Simulation summary

LMBJ run on Mg₂ZnBN₃ [P6₃/mmc, No. 194] finished: calculated largest gap near E_F = 1.684 eV, calculated gap between the highest occupied and lowest unoccupied levels = 1.684 eV
hybrid DFT (HSE06) run on Mg₃BN₃ [P6₃/mmc, No. 194], Se_N defect (5-fold site), 1 in 24 finished: calculated largest gap near E_F = 1.774 eV, calculated gap between the highest occupied and lowest unoccupied levels = 0.000 eV
DFT (r2SCAN) run on Cs₄Au₂AsSb [Amm2, No. 38] finished: calculated largest gap near E_F = 1.217 eV, calculated gap between the highest occupied and lowest unoccupied levels = 1.217 eV
hybrid DFT (HSE06) run on calcium phosphide (CaP₄) [P2₁/c, No. 14] finished: calculated largest gap near E_F = 1.123 eV, calculated gap between the highest occupied and lowest unoccupied levels = 1.123 eV
DFT (r2SCAN) run on cesium sodium arsenide (CsNa₂As) [Pmmn, No. 59], Cd_Na defect, 1 in 16 (remark: doubtful: the moment doesn't fit the electron count, so bands are partly filled on this k-mesh) finished: calculated largest gap near E_F = 0.247 eV, calculated gap between the highest occupied and lowest unoccupied levels = 0.000 eV
r2SCAN+rVV10 run on rhombohedral perovskite LaAlO₃ finished: calculated largest gap near E_F = 4.331 eV, calculated gap between the highest occupied and lowest unoccupied levels = 4.331 eV; vs experiment: band gap = 5.6 eV (single crystal, optical measurement)
MN15 run on SrAg₂SiSSe₃ [P1, No. 1], Va_Se⁰ defect (site 1 of 3), 32-atom cell finished: calculated largest gap near E_F = 3.313 eV, calculated gap between the highest occupied and lowest unoccupied levels = 3.313 eV
hybrid DFT (HSE06) run on baddeleyite-type TaNO, As_N defect, 1 in 16 finished: calculated largest gap near E_F = 1.986 eV, calculated gap between the highest occupied and lowest unoccupied levels = 1.986 eV; vs experiment: undoped TaNO (P21/c): band gap = 2.5 eV (approximate value)
DD-r2SCANH run on BaAl₂S₂Se₂ [Cccm, No. 66], As_S defect, 1 in 8 (remark: doubtful) finished: calculated largest gap near E_F = 2.103 eV
hybrid DFT (HSE06) run on ScO2 [C2/m], Lu substituting for Sc, 1 in 8 finished: calculated largest gap near E_F = 5.323 eV, calculated gap between the highest occupied and lowest unoccupied levels = 5.323 eV
hybrid DFT (HSE06) run on Y2NiF8 [C2/m], neutral Xe interstitial, 33-atom cell finished: calculated largest gap near E_F = 5.066 eV, calculated gap between the highest occupied and lowest unoccupied levels = 5.066 eV, total spin moment m_s of the cell = 6 Bohr magnetons, maximum site-projected spin moment = 1.792 Bohr magnetons
hybrid DFT (HSE06) run on double perovskite Ba₂MgUO₆, Va_Ba⁰ defect, 40-atom cell finished: calculated largest gap near E_F = 3.477 eV, total spin moment m_s of the cell = 2 Bohr magnetons, maximum site-projected spin moment = 0.084 Bohr magnetons
vdW-DF2 run on RbKAuP [Amm2], Si substituting for P (4-fold site), 1 in 8 (remark: doubtful) finished: calculated largest gap near E_F = 0.544 eV
hybrid DFT (HSE06) run on gallium sulfide (GaS) [R3̄m, No. 166], Fe_Ga defect, 1 in 14 (remark: doubtful) finished: calculated largest gap near E_F = 1.085 eV; vs experiment: GaS (3-layer polytype, R-3m): band gap = 2.55 eV (film, room-temperature photoluminescence)
HSE12 run on CaIn₂As₂O₇ [R32, No. 155], S_O defect (2-fold site), 14.3% S finished: calculated largest gap near E_F = 3.437 eV, calculated gap between the highest occupied and lowest unoccupied levels = 3.437 eV
DFT (r2SCAN) run on magnesium cadmium zinc oxide (MgCdZnO₃) [C2/m, No. 12], In_Cd defect, 12.5% In finished: calculated largest gap near E_F = 1.073 eV, calculated gap between the highest occupied and lowest unoccupied levels = 0.000 eV
hybrid DFT (HSE06) run on GeSi₁₃ [C2, No. 5], Ge_Si⁰ defect (site 2 of 7), 56-atom cell finished: calculated largest gap near E_F = 1.104 eV, calculated gap between the highest occupied and lowest unoccupied levels = 1.104 eV
GW (G0W0 from PBE) run on strontium yttrium silver selenide (SrYAgSe₃) [Cmcm, No. 63], S_Se defect (5-fold site), 1 in 18 finished: calculated largest gap near E_F = 2.289 eV, calculated gap between the highest occupied and lowest unoccupied levels = 2.289 eV
DFT (r2SCAN) run on rhombohedral KNbO₃, H_O defect, 1 in 21 finished: calculated largest gap near E_F = 2.077 eV, calculated gap between the highest occupied and lowest unoccupied levels = 0.000 eV
hybrid DFT (HSE06) run on ordered Hg₀.₁₂₅Zn₀.₈₇₅Se [Pm, No. 6], P_Se defect (site 3 of 8), 1 in 16 (remark: doubtful: a missing or small moment may come from starting with too little spin, or none) finished: calculated largest gap near E_F = 1.688 eV, total spin moment m_s of the cell = 0.000 Bohr magnetons, maximum site-projected spin moment = 0.000 Bohr magnetons
PBE0 run on zinc rhenium fluoride (ZnReF₆) [R3̄, No. 148], O_F defect, 4.17% O (remark: doubtful: the run may have ended in a false, metastable or unconverged electronic or spin state) finished: calculated largest gap near E_F = 3.065 eV, calculated gap between the highest occupied and lowest unoccupied levels = 3.065 eV
PBEsol+D3(BJ) run on B₆PAs₃Sb₂ [P3m1, No. 156], Bi_As defect (site 1 of 3), 1 in 12 finished: calculated largest gap near E_F = 0.416 eV, calculated gap between the highest occupied and lowest unoccupied levels = 0.416 eV
DD-r2SCANH run on LiBr [F-43m] finished: calculated largest gap near E_F = 8.058 eV, calculated gap between the highest occupied and lowest unoccupied levels = 8.058 eV; vs experiment: LiBr (Fm-3m): optical gap = 7.2 eV (lowest absorption peak)
r2SCAN0 run on In₂GaPAs₂ [P3m1, No. 156] finished: calculated largest gap near E_F = 1.333 eV, calculated gap between the highest occupied and lowest unoccupied levels = 1.333 eV
r2SCAN+rVV10 run on Ba₂La₂NiTe₂O₁₂ [R3̄, No. 148], Va_Ba⁰ defect, 38-atom cell finished: calculated largest gap near E_F = 1.520 eV, calculated gap between the highest occupied and lowest unoccupied levels = 0.000 eV
rVV10 run on As₂Se₃ [C2/m, No. 12], Ga_As defect (3-fold site), 1 in 12 finished: calculated largest gap near E_F = 0.631 eV, calculated gap between the highest occupied and lowest unoccupied levels = 0.631 eV; vs experiment: undoped As2Se3 (amorphous): optical gap = 1.8 eV (300 K, optical absorption)
DD-RSH-CAM+SOC run on Ge₇SSe₂Te₄ [Cm, No. 8], Va_Ge⁰ defect (site 4 of 7), 42-atom cell finished: calculated largest gap near E_F = 0.396 eV, calculated gap between the highest occupied and lowest unoccupied levels = 0.000 eV
DFT (r2SCAN) run on cubic perovskite CsMnCl₃, Oᵢ⁰ defect, 30-atom cell finished: calculated largest gap near E_F = 2.681 eV, calculated gap between the highest occupied and lowest unoccupied levels = 2.681 eV
N12-SX run on BaCu2O2 [I41/amd] finished: calculated largest gap near E_F = 2.465 eV, calculated gap between the highest occupied and lowest unoccupied levels = 2.465 eV
hybrid DFT (HSE06) run on HgZn5S4Se2 [P3m1], P substituting for S (site 1 of 4), 1 in 16 (remark: doubtful: the k-mesh, or the interpolation on it, may be too coarse) finished: calculated largest gap near E_F = 1.846 eV
PBEsol0 run on InAl₅P₂Sb₄ [P1, No. 1] finished: calculated largest gap near E_F = 1.667 eV, calculated gap between the highest occupied and lowest unoccupied levels = 1.667 eV
hybrid DFT (HSE06) run on nickel rhodium fluoride (NiRhF₆) [P312, No. 149], Hᵢ⁰ defect, 24-atom cell finished: calculated largest gap near E_F = 2.003 eV, calculated gap between the highest occupied and lowest unoccupied levels = 0.104 eV, total spin moment m_s of the cell = 8 Bohr magnetons, maximum site-projected spin moment = 1.796 Bohr magnetons